DFT results

Task: estimate the DFT-HSE06 result for CsTaO3 [P21/c].
Answer: phonon thermal conductivity along a at room temperature from the BTE with HSE06 force constants 1.35 W/(m·K), HSE06-BTE κ_l ∥ b at room temperature 0.52 W/(m·K), c-axis lattice thermal conductivity at room temperature from the Boltzmann transport equation with HSE06 0.44 W/(m·K), mean free path above which phonons carry half of the heat at room temperature (Boltzmann transport, HSE06) 3.1 nm, mean lattice contribution to the thermal conductivity at room temperature with all elements monoisotopic (Boltzmann equation, HSE06) 0.77 W/(m·K) and four-phonon scattering rate normalized to the total rate for heat-carrying phonons at room temperature (BTE at the HSE06 level) 11.3 %

Task: estimate the r2SCAN0 result for RbYHf2O6 [P2/m, no. 10].
Answer: ε_s 11

Task: estimate the DFT-HSE06 result for ZnGa2GeP4 [I-42m] (temperature: 400).
Answer: phonon thermal conductivity in the direction of highest conductivity at 400 K from HSE06 Boltzmann transport calculations 39.87 W/(m·K), mean lattice contribution to the thermal conductivity at 400 K with all elements monoisotopic (Boltzmann equation, HSE06) 42.20 W/(m·K), four-phonon scattering rate normalized to the total rate for heat-carrying phonons at 400 K (BTE at the HSE06 level) 13.0 %, mean free path above which phonons carry half of the heat at 400 K (Boltzmann transport, HSE06) 428.4 nm, phonon thermal conductivity along a at 400 K from the BTE with HSE06 force constants 39.87 W/(m·K) and HSE06-BTE κ_l ∥ b at 400 K 39.87 W/(m·K)

Task: estimate the DFT-r2SCAN result for NaCuSiS3 [Cc, no. 9].
Answer: magnetization M 0.0 Bohr magnetons per atom

Q: What does DFT-r2SCAN give for LiGaO2 [Pna21]?
A: The E_f is -2.2 eV atom⁻¹.

Q: What does DFT-r2SCAN give for the (10-1) face of SiP [Pm, no. 6]?
A: The surface energy per unit area is 0.7 J/m^2.

Task: estimate the r2SCAN+U result for Mn2GeO4 [Pbam].
Answer: calculated E_g (direct) 1.50 eV and calculated E_g (with SOC) 1.50 eV

Task: estimate the r2SCAN+D4 result for AgAuSe [Fddd, no. 70].
Answer: mean atomic volume 23 Å3/atom

Q: What does r2SCAN+rVV10 give for CsCuHfTe3 [P21/m, no. 11]?
A: The incompressibility is 28 GPa.

Task: estimate the Boltzmann transport with scattering in proportion to the density of states (r2SCAN's bands fitted to HSE06's, with spin-orbit coupling) result for AuSbTe [C2/c, no. 15] (temperature: 600, bands: hse06, doping: 19).
Answer: n-type Seebeck coefficient S (10¹⁹ cm⁻³, 600 K, DOS-proportional scattering) -307 uV/K and Seebeck coefficient α at n_h = 10¹⁹ cm⁻³ and T = 600 K with relaxation time τ ∝ 1/DOS 216 uV/K

Q: What does DFT-r2SCAN give for Ti3Re [Fm-3m]?
A: The shear modulus μ is 29 GPa and the Young's modulus is 83 GPa.

Task: estimate the anisotropic Eliashberg theory in r2SCAN result for Zr7N [R-3, no. 148] (spin-orbit: if heavy).
Answer: r2SCAN superconducting critical temperature from the anisotropic Eliashberg equations with any spin–orbit coupling (SOC) correction applied 6.8 K

Task: estimate the r2SCANh result for Zn10Ge4Si5P16Te4 [I-4, no. 82].
Answer: mean atomic volume 21 Å3/atom

Q: What does r2SCAN+rVV10 give for chalcopyrite Ga0.5Al0.5As?
A: The shear modulus μ is 46 GPa and the Young's modulus is 115 GPa.

Q: What does DFT-r2SCAN give for PaGe [C2/m]?
A: The shear modulus μ is 44 GPa and the Young's modulus is 114 GPa.

Task: estimate the r2SCAN+rVV10 result for Tl3AlSi2Te6 [P-31c, no. 163].
Answer: mean atomic volume 33 Å3/atom

Q: What does DFT-r2SCAN give for LiAl2PS2 [Pnnm, no. 58]?
A: The highest principal lattice thermal conductivity (LTC) at room temperature from an r2SCAN phonon BTE calculation is 31.89 W/(m·K).

Q: What does DFT-HSE06 give for 2H-MoSe2?
A: The calculated VBM–CBM gap is 1.5 eV.
In experiments on it, the band gap is 1.2 eV (single crystal, optical absorption).

Q: What does r2SCANh give for IrTaO4 [P21212] (remark: without LO-TO splitting)?
A: The maximum zone-center phonon frequency (no LO-TO splitting) is 832 cm⁻¹.

Q: What does r2SCAN+rVV10, from the optical spectrum give for Sr3YO4 [P2/c, no. 13]?
A: The intraband plasma energy ħω_p is 3.81 eV.

Task: estimate the r2SCANh result for Sr4As2O [I4/mmm, no. 139].
Answer: calculated VBM–CBM gap 2.0 eV

Q: What does DFT-r2SCAN give for the (010) face of LaNbO4 [Cmc21, no. 36]?
A: The surface energy per unit area is 0.8 J/m^2.

Task: estimate the r2SCAN+U result for WMo2O6 [Pbcn].
Answer: magnetization M 0.0 Bohr magnetons per atom

Q: What does DFT-r2SCAN give for the (10-11) face of Ta2CP [P63/mmc, no. 194]?
A: The surface energy per unit area is 2.2 J/m^2.